HSE06 hybrid DFT run on Sr2IrPtGe6 (space group Amm2, orthorhombic) finished: mean atomic volume = 20 Å3/atom
WC+SOC run on Al2ScSn (space group P4/mmm, tetragonal), with the lattice vectors of Mg2ScSn (remark: doubtful) finished: mean carrier speed at the Fermi energy = 5.516 10⁵ m/s
WC run on MgMoN2 (space group P63/mmc, hexagonal), +1% equibiaxial strain in (0001) finished: calculated bandgap energy = 0.6 eV
r2SCAN meta-GGA run on Ca2PdCuP2 (space group P-6m2, hexagonal) finished: compression modulus = 84 GPa
HISS run on YCuMnGe2 (space group I-4m2, tetragonal) finished: magnetic moment = 0.8 μB per atom
HSE06 hybrid DFT run on MgPd2Ag3 (space group P6/mmm, hexagonal) finished: density of electronic states g(E) within roughly 0.2 eV on either side of the Fermi level = 0.243 states/eV per atom, G_Hill = 33.03 GPa, E_Hill = 88.41 GPa, C11 = 128.6 GPa, C12 = 82.14 GPa, C13 = 54.76 GPa
HSE06 hybrid DFT run on Zn2SeTe (space group Pmmn) finished: calculated bandgap energy = 0.0 eV; vs experiment: ZnSe0.5Te0.5 (alloy, F-43m): band gap 2.3 eV
r2SCAN meta-GGA run on SrCu2Si2 (space group I4/mmm, tetragonal) finished: density of electronic states g(E) within roughly 0.2 eV on either side of the Fermi level = 0.309 states/eV per atom, isotropically averaged Drude plasma energy = 5.853 eV, free-carrier plasma energy in the ab plane = 5.484 eV, c-axis unscreened plasma energy = 6.529 eV, product of resistivity and electron mean free path, averaged over directions = 12.39 10⁻¹⁶ Ω m², resistivity–mean free path product in the basal plane = 13.81 10⁻¹⁶ Ω m²
PET-OMat-S (machine-learned potential) run on rutile-type ZrO2, pressurized to 2 GPa (remark: without LO-TO splitting) finished: ω_max(Γ) = 757 cm-1; vs experiment: ZrO2 (monoclinic, P21/c) at ambient pressure: highest zone-centre phonon 753 cm⁻¹ (powder, Raman spectroscopy)
GGA-PBEsol run on Pd2InF8 (space group C2/m, monoclinic) finished: Debye temperature derived from elastic moduli = 254.8 K
GGA-PBEsol run on D022 TaPd3 (space group I4/mmm), +3.6% uniaxial strain along [100] (remark: without LO-TO splitting) finished: ω_max(Γ) = 210 cm-1
r2SCAN meta-GGA run on TiMoSi2 (space group Pmn21) finished: calculated bandgap energy = 0.0 eV
HISS run on Nb3CrC4 (space group Pm-3m) finished: minimum optical phonon frequency ω_min at the Γ point (imaginary modes negative) = 210.0 cm-1
GGA-PBEsol run on ReAlSn (space group I4mm, tetragonal) finished: minimum optical phonon frequency ω_min at the Γ point (imaginary modes negative) = 152.8 cm-1, Tr(κL)/3 at 300 K = 17.38 W m⁻¹ K⁻¹, in-plane (⊥ c) lattice thermal conductivity at 300 K = 17.85 W m⁻¹ K⁻¹, phonon thermal conductivity along the c-axis at 300 K = 16.44 W m⁻¹ K⁻¹, directionally averaged lattice thermal conductivity at 300 K without isotope scattering = 18.10 W m⁻¹ K⁻¹
HISS run on chalcopyrite AgInSe2 (space group I-42d) finished: calculated bandgap energy = 1.2 eV; vs experiment: band gap 1.24 eV (chalcopyrite, direct)
rVV10 run on SnGe3O6 (space group R3, rhombohedral) finished: hole eff. mass (directional harmonic avg.) = 1.405 m_0, G_Hill = 23.18 GPa, E_Hill = 59.55 GPa, highest Gamma-point phonon wavenumber of the calculated cell = 601.7 cm-1, formation energy referenced to the R-3 phases of Sn2O3 and Ge2O3 = 48.04 meV per atom, Poisson's ratio (Voigt–Reuss–Hill average) = 0.285
r2SCAN meta-GGA run on Nb2SiC (space group P63/mmc, hexagonal), with the lattice vectors of Nb2GaC finished: ρab (phonon-limited, 300 K) = 23.22 μΩ cm, phonon-limited resistivity along the c axis at 300 K = 43.39 μΩ cm, electron-phonon coupling constant λ = 0.794, electron mean free path (EMFP) at 300 K = 3.860 nm
r2SCAN meta-GGA run on Sr2TiSnO6 (space group I4/m, tetragonal) finished: minimum optical phonon frequency ω_min at the Γ point (imaginary modes negative) = -25.23 cm-1
GAM run on CoAl2 (space group Fm-3m) finished: density of electronic states g(E) within roughly 0.4 eV on either side of the Fermi level = 0.633 states/eV per atom
MACE-MPA-0 (machine-learned potential) run on CuAgSn8 (space group C222, orthorhombic) (remark: without LO-TO splitting) finished: ω_max(Γ) = 132 cm-1
GGA-PBEsol run on In2Al2PSb3 (space group R3m, rhombohedral) finished: mean atomic volume = 29 Å3/atom
PET-OMAD-S (machine-learned potential) run on MgCd2S3 (space group P-3m1, trigonal) finished: compression modulus = 78 GPa
SevenNet-l3i5 (machine-learned potential) run on TiFe2Sn (space group Fm-3m), on the lattice of TiRu2Sn (remark: without LO-TO splitting) finished: ω_max(Γ) = 172 cm-1
rVV10 run on HfV2S4Se2 (space group P-3m1) finished: magnetic moment = 0.2 μB per atom
GGA-PBEsol run on K2NaNbSe4 (space group I-42m, tetragonal) finished: formation energy = -1.0 eV atom⁻¹
GGA-PBEsol run on YSc2InN4 (space group P-42m, tetragonal) finished: electron band mass = 0.30 m_0
HSE06 hybrid DFT run on Au2InZn3 (space group P-4m2, tetragonal) finished: mean atomic volume = 20 Å3/atom
r2SCAN meta-GGA run on GaPS2Se2 (space group C2, monoclinic) finished: average nearest-neighbor distance at the 4-coordinate Ga site = 2.364 Å
GGA-PBEsol run on DyAg3Ga2 (space group P6/mmm) finished: maximum local spin moment = 4.523 μ_B
GGA-PBEsol run on Mn2CoGe (space group F-43m, cubic), ε_[001] = +0.75%, uniaxial (remark: doubtful) finished: magnetic moment = 0.8 μB per atom; vs experiment: unstrained Mn2CoGe (F-43m): saturation moment per atom 0.7475 μB (polycrystal, 5 K, SQUID)
r2SCAN meta-GGA run on Sc2O2S (space group P63/mmc) (remark: without LO-TO splitting) finished: ω_max(Γ) = 621 cm-1
LDA (VWN) run on TaNbRu3 (space group Cmcm, orthorhombic) finished: density of electronic states g(E) within roughly 0.2 eV on either side of the Fermi level = 0.683 states/eV per atom